DFT results

| compound | space group | theory | bulk modulus [GPa] | measured |
|---|---|---|---|---|
| ordered Sn<sub>0.125</sub>Si<sub>0.875</sub>C | Pm, monoclinic | GFN1-xTB (tight binding) | 198 | - |
| ordered Mg<sub>0.5</sub>Zn<sub>0.5</sub>S | P4/mmm, tetragonal | SevenNet-0 (machine-learned potential) | 75 | - |
| Ge<sub>3</sub>Si<sub>2</sub>C | P3m1, trigonal | GFN1-xTB (tight binding) | 91 | - |
| willemite-II Si<sub>3</sub>N<sub>4</sub> | - | SevenNet-l3i5 (machine-learned potential) | 251 | Si3N4 (P63/m): bulk modulus 270 GPa (equation of state) |